Simulation summary

CdAs2 (cadmium diarsenide) [I4_122, no. 98], at 1.5 GPa
functional: DFT (PBEsol)
remark: doubtful: the gap is so narrow that the bands may be inverted
effective mass of electrons: 0.20 mₑ
expt.: CdAs2 (I4122) at ambient pressure: electron mass 0.2 m_e

GaAlBAs3 [P3m1, no. 156], +3% biaxial strain in the (11-20) plane
functional: PET-OMat-S (machine-learned potential)
strain energy per atom: 18.21 meV/atom
average in-plane stress (tensile positive): 4.566 GPa

ordered InP0.5Sb0.5 [P3m1, no. 156]
functional: DFT (PBEsol)
Θ_D (elastic): 223.6 K

Cu3Au-type NbIr3
functional: DFT-LDA
volume: 15 Å^3/atom
expt.: volume 14.72 Å³/atom (diffraction)

In3P2As [P3m1]
functional: DFT (PBEsol)
cell length a: 4.206 Å
unit-cell edge length c: 10.30 Å
ρ_calc: 5.063 g/cm^3
average nearest-neighbour interatomic distance: 2.559 Å

rock-salt ScP [Fm-3m]
functional: PET-OMAD-S (machine-learned potential)
longitudinal wave velocity of the polycrystalline aggregate: 7.162 km/s
polycrystalline shear wave velocity: 4.150 km/s
Θ_D (elastic): 522.7 K

TiCoBi [F-43m]
functional: WC
effective mass of electrons: 2.05 mₑ

Li2RhAl [F-43m, no. 216]
functional: SCAN
DOS within ~0.2 eV of E_F: 0.309 states/eV per atom
mean Fermi speed: 8.282 10⁵ m/s

Zr2Ni [I4/mcm]
functional: DFT (PBEsol)
electrical resistivity at 300 K: 66 μΩ cm

L12 YPt3
functional: DFT (PBEsol)
B_0: 198 GPa

3C-gallium monophosphide, -0.8% biaxial strain in the (001) plane
functional: PET-OMAD-S (machine-learned potential)
strain energy per atom: 1.039 meV/atom
average in-plane stress (tensile positive): -1.016 GPa

stannite Cu2CdSnTe4
functional: DFT (PBEsol)
volume: 30 Å^3/atom

ZrVC [R3m, no. 160]
functional: SevenNet-l3i5 (machine-learned potential)
B_0: 151 GPa

AgAlS2 [P3m1], +0.75% uniaxial strain along [0001]
functional: r2SCAN meta-GGA
calculated E_gap: 2.2 eV
expt.: unstrained AgAlS2 (I-42d): band gap 3.13 eV (single crystal, room-temperature gap)

hcp elemental ruthenium [P6_3/mmc, no. 194]
functional: DFT (PBEsol)
cell length a: 2.689 Å
unit-cell edge length c: 4.249 Å
ρ_calc: 12.62 g/cm^3
average nearest-neighbour interatomic distance: 2.631 Å
minimum first-shell distance around Ru: 2.631 Å
longest Ru bond length in the first coordination shell: 2.689 Å
expt.: a = 2.704, c = 4.279 Å (293 K, graphical extrapolation from 303 K, X-ray diffraction), density 12.41 g/cm³ (hcp, 298 K)

AlBN2 [P-4m2]
functional: PET-OMAD-S (machine-learned potential)
formation energy: -1.1 eV per atom

Ti2VCN2 [I4/mmm]
functional: PET-MAD-S 1.6 (machine-learned potential)
volume: 9 Å^3/atom

delta-titanium(II) hydride, at 3 GPa
functional: r2SCAN meta-GGA
volume: 7 Å^3/atom
expt.: TiH2 (Fm-3m) at ambient pressure: volume 7.42 Å³/atom (diffraction)

InAl2N3 [P3m1, no. 156], -1.5% biaxial strain in the (0001) plane
functional: PET-MAD-S 1.6 (machine-learned potential)
strain energy per atom: 6.816 meV/atom
average in-plane stress (tensile positive): -6.157 GPa

body-centered cubic elemental rubidium, -0.8% biaxial strain in the (001) plane
functional: DFT-LDA
remark: doubtful: the k-mesh, or the interpolation on it, may be too coarse
volume: 79 Å^3/atom
expt.: unstrained Rb (Im-3m): volume 88.70 Å³/atom (90 K, diffraction)

AlB2N3 [I-4m2], -1.6% biaxial strain in the (001) plane
functional: DFT (PBEsol)
volume: 7 Å^3/atom

Sn3STe2 [P-3m1, no. 164]
functional: PET-OMAD-S (machine-learned potential)
VRH shear modulus G: 23.11 GPa
Hill-averaged Young's modulus: 59.90 GPa
C11: 79.82 GPa
C12: 28.13 GPa
C13: 41.17 GPa
C33: 60.41 GPa

HfWVC3 [P3m1, no. 156]
functional: PET-OMAD-S (machine-learned potential)
formation energy: -0.5 eV per atom

MoVC2 [P-3m1, no. 164]
functional: DFT (PBEsol)
DOS within ~0.2 eV of E_F: 0.721 states/eV per atom
mean Fermi speed: 3.144 10⁵ m/s
VRH shear modulus G: 201.4 GPa
Hill-averaged Young's modulus: 502.4 GPa
C11: 521.2 GPa
C12: 156.7 GPa